| Formula | Space group | System | Method | Remark | Result | experimental value |
|---|---|---|---|---|---|---|
| tetragonal scandium aluminum nitride (ScAl4N5) | I-4m2 | Er substituting for Sc (Er_Sc), 1/5 substitution | DD-PBE0 | doubtful | calculated widest gap near the Fermi level 4.213 eV | Al0.8Sc0.2N (alloy, P63mc): band gap = 5.0 eV (film, absorption edge from spectroscopic ellipsometry) |
| InAl5As5Sb | Pm | S substituting for As (site 2 of 5), 1 in 20 | PBEsol | - | calculated widest gap near the Fermi level 0.732 eV; calculated gap between filled and empty levels 0.000 eV | - |
| wurtzite-stannite SnHgAg2S4 | - | vanadium substituting for Sn, 1/4 substitution | HSE06 | - | calculated widest gap near the Fermi level 1.392 eV; calculated gap between filled and empty levels 1.392 eV; net spin moment of the cell 1 μB; largest spin moment on one atom 1.039 μB | undoped SnHgAg2S4 (wurtzite-stannite, Pmn21): band gap = 1.32 eV |
| tetragonal magnesium silver tin telluride (MgAg2SnTe4) | I-42m | Zn substituting for Mg (Zn_Mg), 1/5 substitution | r2SCAN+rVV10 | - | calculated widest gap near the Fermi level 0.311 eV; calculated gap between filled and empty levels 0.311 eV | - |
| cubic Ag4TeO4S | P2_13 | - | r2SCANh | - | calculated widest gap near the Fermi level 1.824 eV; calculated gap between filled and empty levels 1.824 eV | - |
| triclinic ZnCd3S3Te | P1 | Sb substituting for Cd (Sb_Cd) (site 2 of 6), 1/12 substitution | r2SCAN0 | doubtful | calculated widest gap near the Fermi level 1.563 eV | - |
| monoclinic magnesium cadmium zinc telluride (MgCdZn2Te4) | Pm | As substituting for Te (As_Te) (next to 1 Cd, 2 Mg and 1 Zn), with 6.25% arsenic | DSH | doubtful: the k-mesh, or the interpolation on it, may be too coarse | calculated widest gap near the Fermi level 1.787 eV | - |
| tetragonal magnesium zinc sulfide (MgZnS2) | P-4m2 | Ga substituting for Zn (Ga_Zn), 1/8 substitution | r2SCAN+D3(BJ) | - | calculated widest gap near the Fermi level 2.482 eV; calculated gap between filled and empty levels 0.000 eV | - |